DFT results

At the transition-state theory on optB88-vdW//r²SCAN+rVV10 level, tetraisopropoxohafnium adsorbed on a full inhibitor layer of (dimethylamino)trimethylsilane (bound by SiMe3(NMe2) → SiC5H14N* + ½ H2; 2.0 per nm²) on bare W(110) slab (1.48 nm² supercell) (remark: not checked against measurements; with estimated vibrations) shows an Arrhenius activation energy Ea,des for desorption of the intact molecule, T = 250 °C of 0.98 eV, a common logarithm of k_des in s⁻¹ for the molecularly adsorbed species leaving intact at 150 °C of 8.2, a common logarithm of k_des in s⁻¹ for the molecularly adsorbed species leaving intact at 250 °C of 10.5 and a common logarithm of k_des in s⁻¹ for the molecularly adsorbed species leaving intact at 350 °C of 11.9. According to RPBE, alpha-tantalum metal (remark: not checked against measurements) has an electron-phonon coupling strength λ of 0.936, an electron–phonon transport coupling parameter of 0.900 and an ωln (log-averaged phonon frequency) of 12.0 meV. When it is measured, the electron–phonon coupling constant is 0.78 (inversion of superconducting tunnelling spectra). At the r²SCAN-D4//ωB97X-D3(BJ) level, the gas-phase dissociative electron attachment e⁻ + GeHMeCl → GeHMe + Cl⁻ (remark: not checked against measurements) shows a reaction threshold energy from thermochemistry at 0 K of -0.24 eV. At the PBEsol ΔSCF on r²SCAN geometries level, a complex of substitutional S on the O site and substitutional S on the O site (S_{O}–S_{O}) in quartz (silicon dioxide) in P3221, trigonal (charge 0, atom: S with 2 Si at 2.08 to 2.09 Å, part of the defect) (remark: such values missed their lab check, which had only other elements) shows a ΔEB(S 2p) relative to S_O (q = 0) of 0.00 eV. According to r²SCAN+rVV10, polar o-HfO2 co-doped on the cation sublattice with Gd (6.25%) and Ta (6.25%) (stress-free, one SQS (Hf28Gd2Ta2O64), homogeneous switching, polar layers become spacers and spacers become polar) (remark: not checked against measurements; another path to the same state is lower) has an energy barrier for polarization reversal of 79.3 meV per formula unit. According to r²SCAN with semicore states, an In atom (bonded to 5 O at 2.03 to 2.25 Å) in low-density non-crystalline InGaZnO4 (mass density 5.53 g/cm³) (undefected host, quenched structure no. 6) (remark: such values missed their lab check, which had only other elements; a learned potential made the glass) has a QCC C_Q for In-115 of -238 MHz. At the r²SCAN (VASP) level, titanium at a substitutional germanium site at the extrinsic stacking fault on the (111) plane in germanium in Fd-3m, cubic (net charge 0 e) shows a V_rel (far from the fault) of 7.1 Å3. According to transition-state theory on r²SCAN+rVV10, one Ne atom in HfSiO4 with an amorphous structure (diffusion bottleneck of a single cell, in an Hf2Si4O6 ring, centered 1.85 Å from the closest atom of the guest-free glass, closest contact d(Ne–O) = 2.29 Å) (remark: not checked against measurements; a learned potential made the glass; uncertain by an order of magnitude or more; a real film may be far more permeable) has a log_10 of the 25 °C dilute-gas permeability through that cell, expressed in mol s⁻¹ m⁻¹ Pa⁻¹ of -27.6, a log_10 of the 200 °C dilute-gas permeability through that cell, expressed in mol s⁻¹ m⁻¹ Pa⁻¹ of -22.6, a log_10 of the 400 °C dilute-gas permeability through that cell, expressed in mol s⁻¹ m⁻¹ Pa⁻¹ of -20.0 and a log_10 of the 900 °C dilute-gas permeability through that cell, expressed in mol s⁻¹ m⁻¹ Pa⁻¹ of -17.3. At the PBE0-D3(BJ) level, the gas-phase reaction Si(NMe2)3(OiPr) → Si(NMe2)3(OH) + propene shows a magnitude of the imaginary frequency at the transition state of 1593 cm-1, a breaking C-H bond length in the transition state of 1.284 Å, a breaking O-C bond length in the transition state of 2.068 Å and a d(O-H) of the forming bond in the transition state of 1.379 Å. At the r²SCAN+rVV10 level, WF6 adsorbed on fluorinated wurtzite ZnO(10-10), with 11.9 F per nm² (coverage 0.75 per nm², reacted: split into WF5 (on O and Zn) and F (on Zn), 1 W-F bond opened) (remark: not checked against measurements; the surface is metastable, as it has a lower form; other products may be lower) shows a reactive adsorption energy E_ads vs. gas-phase adsorbate (more negative = stronger binding) of -1.20 eV. At the DFT-r2SCAN level, an extra Al atom in amorphous SiO2 (charge 0, mean over cells' lowest sites) (remark: this method missed its lab check; a learned potential made the glass) shows a d_min(Al–X), X = any neighbouring atom of 1.71 Å. At the HSE06 on r²SCAN geometries level, InGaZnO4 (R3m) with La on 25% of the In sites (3.1×10²¹ cm⁻³) (crystal with Ga and Zn in separate layers, periodic array of neutral dopants, at the undoped r2SCAN lattice, no spin-orbit coupling) (remark: not checked against measurements) shows an Ω_cell × rms electron–dopant matrix element Mkk′ for k and k′ 1.12 Å⁻¹ apart at 2.69 eV from the band edge of 19 eV Å³. At the RPBE//rev-vdW-DF2 level, additional Si adatom on Mo(110) already carrying 14.3 Si atoms/nm² (surface cell area 1.12 nm²) (remark: the same calculation in rev-vdW-DF2 missed its lab check on clean surfaces; the surface itself rearranges; the layer rearranges into a higher form than its reference, and a lower one may exist) shows an energy of formation from SiH4(g) and H2(g) of -0.02 eV and a ΔE_ads relative to the clean surface (positive = weaker adsorption) of 0.87 eV. At the optB88-vdW//r²SCAN+rVV10 level, the reaction [CH3O3S]* + MoO2Cl2 → Cl* + [CH3O3S]MoO2Cl at a full inhibitor layer of methanesulfonic acid (bound by MeSO3H + NH2* → CH3SO3* + NH3; 3.4 per nm²) on amorphous Si3N4 with 4.3 NH2 and 4.3 NH per nm² (1.16 nm² cell) (remark: not checked against measurements; its edge-sharing tetrahedra may be unusually reactive; one patch of a glass that a learned potential made; the slab has a lower form) shows a reaction energy before product desorption, relative to the separated reactants of -0.13 eV and an overall energy change of reaction from isolated reactants to isolated products of 0.89 eV. According to r²SCAN-D4//ωB97X-D3(BJ), gaseous FeF(CO)4 (name: tetracarbonylfluoroiron) (remark: not checked against measurements; a ground state's spin is unsure) has an IP_ad of 9.00 eV. According to DFT-r2SCAN, a Ga atom (bonded to 4 O; 3.38 Å from the defect) at an O vacancy (charge +2; the missing O was bonded to 2 Ga and 2 Zn; nearest metals Ga at 1.8 Å, Zn at 2.3 Å, Zn at 2.6 Å, Ga at 2.6 Å and Zn at 3.0 Å) in amorphous Ga-Zn oxide (Ga:Zn = 2:1) (remark: not checked against measurements; a learned potential made the glass; includes a lasting rearrangement of the glass; without the cell's charged background, about 0.2 eV higher per unit of positive charge; with the core hole its sign may differ) has an initial-state Ga 1s binding energy relative to the average for gallium in the defect-free film of 0.39 eV and a change in the atom's initial-state Ga 1s binding energy on introducing the defect of 0.14 eV. At the ωB97X-D3(BJ) level, gaseous Ta(SiH3)Cl4⁻ (doublet, anion of: tetrachloro(silyl)tantalum) shows a vibrational zero-point energy of 0.783 eV. At the transition-state theory on HSE06-D3(BJ)//r²SCAN+rVV10 level, the reaction SiCl4(g) → SiCl3* + Cl* (dissociative adsorption) at two bonded surface atoms (bare Si and bare Si) on otherwise H-passivated Si(110) surface (1.25 nm² surface cell) (remark: r2SCAN+rVV10 missed its lab check on barriers) shows a common logarithm of the rate constant in s⁻¹ for the adsorbed reactant to cross the barrier at 800 °C of 10.1 and a common logarithm of the rate constant in s⁻¹ for the adsorbed reactant to cross the barrier at 1000 °C of 10.4. According to ωB97M-V//ωB97X-D3(BJ), gaseous AlCl3(NHMe2) (name: trichloro(dimethylamine)aluminium) (remark: not checked against measurements; the ion is at best metastable; a dipole-bound anion wouldn't show in this basis) has an adiabatic electron affinity of -0.37 eV. At the r²SCAN-D4//ωB97X-D3(BJ) level, gaseous CF (name: carbon monofluoride) shows an IP_ad of 9.45 eV. According to DFT-HSE06, wurtzite GaN with Ca on 25% of the cation sites and Ta on 12.5% of the cation sites (stress-free, one quasi-random Ga30Ca12Ta6N48 cell) (remark: not checked against measurements) has a √(C33^D/ρ) of 5.27 km s⁻¹. According to DFT-r2SCAN, a Ga atom (neighbours O at 1.85, 1.86, 1.86 and 1.86 Å; nearest metal Zn at 2.99 Å; 2.24 Å from the defect) at an O vacancy (charge +2; the missing O was bonded to 1 In, 2 Ga and 1 Zn; nearest metals Ga at 1.9 Å, Ga at 2.2 Å, Zn at 2.3 Å, In at 2.7 Å and Ga at 3.0 Å) in amorphous mixed oxide of indium, gallium and zinc in the atomic proportions 2:3:1 (remark: not checked against measurements; a learned potential made the glass; without the cell's charged background, about 0.2 eV higher per unit of positive charge; with the core hole its sign may differ) has an initial-state Ga 1s binding energy relative to the average for gallium in the defect-free film of 0.71 eV and a change in the atom's initial-state Ga 1s binding energy on introducing the defect of 0.67 eV. According to DFT-r2SCAN, F migration by the interstitial mechanism in hexagonal La2O3 in P-3m1 (path: the lowest for long-range travel within one plane, charge -1) (remark: not checked against measurements) has a lowest principal value of the elastic dipole difference, saddle point minus orientation-averaged ground state (positive = expansive) of 5.0 eV, a second-largest eigenvalue of the migration dipole tensor P_sad − ⟨Pgs⟩, ground state averaged over its orientations, positive sign for dilation of 10.7 eV and a largest eigenvalue of ΔPij = Pij(saddle) − ⟨Pij(ground state)⟩ averaged over orientations (positive for lattice expansion) of 20.3 eV. According to DFT-r2SCAN, Zr segregated at the Σ5 (310)[001] symmetric tilt grain boundary in fcc Cu (area per solute atom of 0.81 nm²) (remark: only its sign was checked against measurements) has a change in ideal work of separation per segregant atom, Rice-Wang thermodynamic model, segregant at its most favourable site on either fracture surface (negative if embrittling) of 1.12 eV and a ΔW_sep (solute at its lowest-energy fracture-surface site) of 0.22 J m-2.